[PBE] TaAl2 [P6/mmm]: mean density of states in a window of roughly ±0.2 eV centred on EF = 0.658 states/eV per atom, Fermi velocity averaged over the Fermi surface = 3.959 10⁵ m/s
[LDA] alpha-scandium, pressurized to 6 GPa: computed band gap = 0.00 eV [expt.: Sc (P63/mmc) at ambient pressure: band gap 0 eV (a metal, no gap)]
[PBEsol] Ca3Ag [Pm-3m] (remark: doubtful): mean density of states in a window of roughly ±0.4 eV centred on EF = 0.964 states/eV per atom
[PBEsol] face-centered tetragonal indium metal, -1.2% uniaxial deformation along [100]: mean density of states in a window of roughly ±0.2 eV centred on EF = 0.443 states/eV per atom, Fermi velocity averaged over the Fermi surface = 15.07 10⁵ m/s, Drude ħω_p (rms average over x, y and z) = 10.78 eV, directionally averaged resistivity–mean free path product = 6.973 10⁻¹⁶ Ω m² [expt.: unstrained In (I4/mmm): plasma energy 10.9 eV (unrestricted Drude plus two-Lorentz fit)]
[PBEsol] rock-salt strontium monotelluride: incompressibility = 36 GPa [expt.: bulk modulus 40 GPa]
[PBE] alpha-calcium difluoride, pressurized to 8 GPa: harmonic average of the effective mass of holes over crystal directions = 1.816 m_e
[LDA] cadmium metastannate [R-3], fixed CdTiO3 cell (remark: doubtful): harmonic average of the effective mass of holes over crystal directions = 2.071 m_e
[r2SCAN] RuZr3N4 [I4/mmm]: cell volume per atom = 11.6 Å³/atom
[vdW-DF-cx] TaWSi [P3m1]: formation energy = 0.20 eV/atom
[LDA] rock-salt yttrium monoarsenide (remark: doubtful): mean density of states in a window of roughly ±0.4 eV centred on EF = 0.105 states/eV per atom
[PBEsol] SrMg2Si2 [P-3m1]: cell volume per atom = 25.4 Å³/atom
[PBEsol] GeSi3 [P3m1], -2% (0001) biaxial strain: VRH shear modulus G = 60.23 GPa, Hill Young's modulus EH = 150.5 GPa, C11 = 194.5 GPa, C12 = 61.97 GPa, C13 = 42.64 GPa
[PBE0@PBE] MgZnTe2 [P63mc]: computed band gap = 2.96 eV
[PBEsol] GaAl2N2As [I-4m2] (remark: without LO-TO splitting): highest-frequency Γ mode without LO–TO splitting = 590 cm-1
[PET-OMAD-S (machine-learned potential)] lithium fluoride [Fm-3m], pressurized to 5 GPa: VRH shear modulus G = 60.90 GPa, Hill Young's modulus EH = 148.1 GPa, C11 = 166.3 GPa, C12 = 47.34 GPa, C44 = 61.87 GPa, VRH Poisson's ratio = 0.216 [expt.: LiF (Fm-3m) at ambient pressure: Young's modulus 110 GPa, C44 63.6 GPa (single crystal, 298 K, adiabatic); LiF (NaCl type, Fm-3m) at ambient pressure: C12 47.67 GPa (single crystal, 298 K); LiF (rock salt, Fm-3m) at ambient pressure: shear modulus 48.98 GPa (298 K, adiabatic, Hill average from single-crystal constants, ultrasonic pulse), Poisson's ratio 0.226 (297 K, adiabatic, Hill average from single-crystal constants, resonance); LiF (rock-salt, Fm-3m) at ambient pressure: C11 117.7 GPa]
[HSE06@PBE] chalcopyrite NaPN2, +4.5% biaxial (001) strain at constant perpendicular cell length: computed direct gap Eg,dir = 5.702 eV